Within DFT-PBEsol, monoclinic niobium(IV) telluride (C2/m) (+1.5% uniaxial strain along [010]) is found to have a density of states N(E) averaged over approximately E<sub>F</sub> ± 0.2 eV of 0.409 states/eV per atom, a strain energy E<sub>s</sub> of 1.533 meV per atom and a uniaxial tensile stress (negative in compression) of 1.382 GPa.

PbIn2Te4 (I422) was studied in DFT-r2SCAN, where its cell volume per atom equals 35.2 Å³/atom.

Within HISS, BiInAu<sub>2</sub>Ni (P3m1) is found to have a calculated energy band gap of 0.00 eV.

Within DFT-HSE06, Sc2PdCu2 (I4/mmm) is found to have a density of states N(E) averaged over approximately E<sub>F</sub> ± 0.2 eV of 0.397 states/eV per atom.

Within SevenNet-l3i5+D3(BJ) (machine-learned potential), Sc<sub>2</sub>CI<sub>2</sub> (R-3m) (started as C2/m) (remark: without LO-TO splitting) is found to have a highest-frequency Γ mode without LO–TO splitting of 466 cm-1.

Within MACE-MPA-0 (machine-learned potential), Bi<sub>3</sub>NiRh<sub>4</sub>Sr<sub>2</sub> (P-4m2) (remark: without LO-TO splitting) is found to have a highest-frequency Γ mode without LO–TO splitting of 177 cm-1.

ZrTeS<sub>2</sub> (Pm) was studied in DFT (LDA), where its density of states N(E) averaged over approximately E<sub>F</sub> ± 0.2 eV equals 0.099 states/eV per atom.

wolfram (W) (I4/mmm) was studied in DFT (LDA), where its density of states N(E) averaged over approximately E<sub>F</sub> ± 0.4 eV equals 0.784 states/eV per atom.

Sn2VSe4Te2 (P3m1) was studied in DFT (LDA), where its density of states N(E) averaged over approximately E<sub>F</sub> ± 0.2 eV equals 0.689 states/eV per atom.

Within DD-RSH-CAM, Y4Ti3O12 (R-3) is found to have a calculated direct gap E<sub>g</sub>,dir of 5.456 eV.

gamma′-MoU<sub>2</sub> was studied in WC, where its density of states N(E) averaged over approximately E<sub>F</sub> ± 0.2 eV equals 2.299 states/eV per atom and its Fermi velocity averaged over the Fermi surface equals 2.175 10⁵ m/s.

Within DFT (LDA), fcc ruthenium metal (-1% biaxial strain in the (111) plane) is found to have a cell volume per atom of 13.0 Å³/atom. In experiments on unstrained Ru (P63/mmc), the volume is 13.55 Å³/atom (diffraction).